Simulation summary

Crystal & Functional & Volume [Å³/atom] & lab value \\
\hline
half-Heusler SnAuMg & r2SCAN meta-GGA & 22 & volume 21.95 Å³/atom (diffraction) \\